crystal  symmetry  case  method  remark  result  experimental value
YSn$_{3}$  Fm-3m  at 2 GPa  DFT-PBEsol  -  density of states within about 0.2 eV of the Fermi level 0.702 states/eV per atom  -
AlGaSbAs  Cm  -  DFT-PBEsol  -  energy of formation -0.20 eV per atom  -
PbZnSe$_{2}$  P-6m2  -  r2SCAN+rVV10  -  energy of formation -0.48 eV per atom  -
NbCoCu  Imma  -  DFT-PBEsol  -  calculated band gap 0.00 eV  -
Cd6Se5Te  Cm  +2.25% biaxial strain in the (010) plane, other dimensions held  PBE0@PBE  -  calculated smallest direct gap 1.585 eV  -
AlB$_{3}$N$_{4}$  Imm2  -  r2SCAN+D3(BJ)  doubtful  hole mass (harmonic mean over directions) 1.143 m_e  -
MnFe$_{6}$Ni  P4/mmm  -  DFT-PBEsol  -  energy of formation 0.08 eV per atom  -
Ni  -  -  WC  -  bulk modulus 207 GPa  bulk modulus = 186 GPa
NbMo$_{3}$N$_{4}$  P-6m2  (10-10) plane strained biaxially by -1%  DFT-PBEsol  -  calculated band gap 0.00 eV  -
cubic ZnZrF$_{6}$  -  -  PW91  -  calculated band gap 6.43 eV  -
NiCo$_{2}$Si  Fm-3m  -  PET-OMat-S (machine-learned potential)  -  lowest optical phonon at the zone centre (negative if imaginary) 204.4 cm⁻¹  -
Zn$_{2}$CdHgTe$_{4}$  Cm  -  DFT-HSE06  -  calculated smallest direct gap 1.323 eV  -
GeBiSbS$_{4}$  I-4m2  -  DFT-PBEsol  -  volume 23.1 Å³ per atom  -
TiSi  Cmmm  +2% strain along [001], no Poisson relaxation  DFT-PBE  -  density of states within about 0.2 eV of the Fermi level 0.570 states/eV per atom; mean Fermi velocity 4.629 10⁵ m/s  -
ScNbS4  P2/m  +2.25% biaxial strain in the (100) plane  rev-vdW-DF2  -  density of states within about 0.2 eV of the Fermi level 0.124 states/eV per atom; energy relative to the unstrained cell 9.395 meV/atom; mean in-plane stress, positive in tension 3.211 GPa  -
CuSn$_{4}$  I4/mmm  -  PET-OMat-S (machine-learned potential)  -  energy of formation 0.08 eV per atom  -